r²SCAN gives monoclinic GaAlO3 in C2/m a theoretical band gap of 3.99 eV. Experiment gives GaAlO3 (alloy, R-3c) a band gap of 6.45 eV (film, XPS energy-loss onset).

r²SCAN predicts that B7AsO12 in P21/c has a density of 2.16 g/cm³, an energy above competing phases of 34 meV/atom and a cohesive energy of 6.36 eV/atom.

an optimally tuned hybrid (PBE-based) gives Ag2HgSI2 in Cmc21 a tuned share of exact exchange at short range of 40.8 % and a spread of the Wannier function that it's tuned on of 2.77 Å².

an optimally tuned hybrid gives KNdTe2 in R-3m (remark: 4f levels left out) a theoretical band gap of 2.47 eV.

r²SCAN gives Y7Pd2Au in Cmc21 a shear modulus of 19 GPa and a Young's modulus of 52 GPa.

r²SCAN gives the (0001) surface of YbAl3 in P63/mmc a surface energy of 0.94 J/m2.

r²SCAN predicts that Sc2Hf4Ta2C7 in R-3m has a density of 10.69 g/cm³, an energy above competing phases of 2 meV/atom, a cohesive energy of 7.78 eV/atom and a states at Fermi level of 0.20 per eV per atom.

r2SCAN+rVV10 predicts that La7BiO12 in R-3 has a volume of 18.1 Å³/atom.